Computed values

PbFCl-type LaOI (P4/nmm) was studied in PW91 (remark: doubtful), where its hole mass (harmonic mean over directions) equals 0.774 m_e.
Within HSE06, trigonal MgSnN2 (P3m1) (at 8 GPa) is found to have a computed band gap of 0.99 eV. In experiments on MgSnN2 (alloy, Fm-3m) at ambient pressure, the band gap is 2.3 eV.
Within PBEsol, monoclinic ordered Hf0.25Ti0.75O2 (P2) is found to have a computed band gap of 2.67 eV.
Within r²SCAN+D3(BJ), trigonal Cd5ZnO6 (P-3m1) is found to have a computed band gap of 0.18 eV. Experiment gives Cd5ZnO6 (alloy, Fm-3m) a band gap of 1.09 eV (film, ARPES).